First-principles data

- YScInN3 in I4mm, (110) surface, 9.3 Å film: DFT (LDA) ionization potential (IP) 4.1 eV
- ZrSnS3Se in P3m1, Bi(Sn), on 1 of 4 sublattice sites: PET-OMat-S+D3(BJ) (machine-learned potential) ΔE_sub 1.2 eV
- yttrium indium chloride (YInCl2) in R3m: DFT (LDA) electronic DOS in a window of about ±0.2 eV centered on the Fermi energy 1.019 states/eV per atom, mean Fermi speed 1.684 10⁵ m/s
- Ba2CaPbTi4O12 in I4mm: DFT-PBEsol mixing energy relative to BaPbTi2O6 and BaCaTi2O6 in the P4mm structure 2.035 meV atom⁻¹
- lithium indium aluminum selenide (Li2InAlSe4) in I-4, Si(Al), on 1 of 4 sublattice sites: DFT-PBEsol lattice parameter a 5.912 angstrom, c 11.27 angstrom, average bond length at the dopant site (4 nearest neighbors) 2.398 angstrom, volumetric strain based on volume per atom 0.582 %
- zinc-blende AlP, (1 1 0)-oriented surface, slab thickness = 17.5 Å: DFT-PBEsol CBM depth below vacuum 4.6 eV
- ordered Sn0.0625Ge0.0625Si0.875 in P-42m: DFT-PBE calculated largest gap near EF 0.297 eV, calculated HOMO-LUMO gap 0.297 eV
- LaCe2Ir9 in R3m: DFT-r2SCAN calculated density 16.43 g/cm³, average nearest-neighbor distance 2.755 angstrom, lattice parameter a 5.317 angstrom, c 26.61 angstrom, average nearest-neighbor distance around La (CN = 16) 3.248 angstrom, average nearest-neighbor distance around Ce (CN = 16) 3.269 angstrom
- CsLuS2 in R-3m, (11-20) surface, 8.1 Å film: HSE06@PBE calculated E_gap 3.4 eV
- rock-salt ScP, (0 0 1)-oriented surface, slab thickness = 10.6 Å: DFT-PBE E_surf 0.7 J/m2
- ordered Sc0.5Al0.5N in P3m1, (11-20)-oriented surface, slab thickness = 10.0 Å: DFT (LDA) CBM depth below vacuum 2.3 eV
- In3AlGa2S3Se3, As(Se) in a sheet, on 1 of 9 sublattice sites: DFT-PBEsol (remark: doubtful) work function 5.3 eV
- KCNS in Pbcm, (0 1 0)-oriented surface, slab thickness = 16.4 Å: MACE-MPA-0 (machine-learned potential) E_surf 0.2 J/m2
- ordered AlP0.75Sb0.25 in R3m, neutral Al(P) (site 2 of 3), 32 atoms/cell: r2SCAN+rVV10 (remark: doubtful: the moment doesn't fit the electron count, so bands are partly filled on this k-mesh) calculated HOMO-LUMO gap 0.000 eV
- Ta4InTe4Se4 in F-43m, (001) surface, 11.2 Å film: DFT-r2SCAN E_surf 0.2 J/m2
- 4H-SnS2, Se(S) (site 1 of 2), on 1 of 16 sublattice sites: vdW-DF calculated largest gap near EF 0.983 eV, calculated HOMO-LUMO gap 0.983 eV [lab value: undoped SnS2 (4-layer polytype, P63mc): band gap 2.22 eV (optical absorption)]